Calculated properties

| formula | space group | system | theory | calculated minimum direct band gap [eV] | experimental value |
|---|---|---|---|---|---|
| monoclinic AlGaScN$_{3}$ | Cc | - | DFT-PBEsol | 3.155 | - |
| trigonal ordered In$_{0.5}$Ga$_{0.5}$N | P3m1 | - | DFT-r2SCAN | 0.546 | In0.5Ga0.5N (alloy, wurtzite, P63mc): band gap = 1.75 eV (film, 295 K, optical absorption) |
| triclinic Na$_{6}$AsPS$_{4}$Se$_{4}$ | P1 | biaxial ε$_{∥}$ = -1%, (001) plane | PBE+D3(BJ) | 0.976 | - |
| rhombohedral AlGa$_{2}$InO$_{6}$ | R3 | - | HSE06@PBE | 4.517 | - |
| tetragonal sodium disilicate | P4/mmm | biaxial ε$_{∥}$ = +0.5%, (100) plane | DFT-PBE | 2.713 | - |
| tetragonal NiPtHf$_{2}$Ge$_{2}$ | P$\bar{4}$m2 | biaxial ε$_{∥}$ = +2%, (001) plane | DFT-PBE | 0.568 | - |
| cesium hexaiodostannate(IV) double perovskite | - | - | DFT-HSE06 | 1.045 | - |
| 4H-ZnS | P63mc | -4.5% biaxial strain in the (0001) plane | revPBE+D3(BJ) | 2.251 | unstrained ZnS (4H, P63mc): band gap = 3.85 eV |
| zinc-blende AlAs | F-43m | - | HSE06+SOC | 2.542 | smallest direct gap = 3.0 eV (zincblende) |
| orthorhombic SnCsClI$_{2}$ | Pmmm | under uniaxial strain of -1.5% in the [010] direction | GW (G₀W₀@PBE) | 2.670 | - |
| tetragonal TiZrHf$_{2}$S$_{8}$ | I$\bar{4}$2m | - | HSEsol | 1.573 | - |
| orthorhombic SnGe$_{2}$SiO$_{8}$ | Pmmm | under uniaxial strain of +1% in the [010] direction | HSE06@PBE | 2.905 | - |
| trigonal ordered Cd$_{0.5}$Zn$_{0.5}$O | P3m1 | under uniaxial strain of -3% in the [0001] direction | DFT-HSE06 | 1.272 | - |
| rhombohedral WZrLi$_{2}$O$_{6}$ | R3 | -4.5% biaxial strain in (0001), no Poisson relaxation | HSE06@PBE | 5.177 | - |
| LaYS3 | P3m1 | +1.2% uniaxial strain along [0001] | DFT-HSE06 | 3.154 | unstrained LaYS3 (P21/m): band gap = 2.0 eV (at an unstated temperature) |
| rhombohedral ordered Mg$_{0.625}$Zn$_{0.375}$O | R3m | biaxial ε$_{∥}$ = -0.75%, (0001) plane | PBE+D3 | 2.622 | - |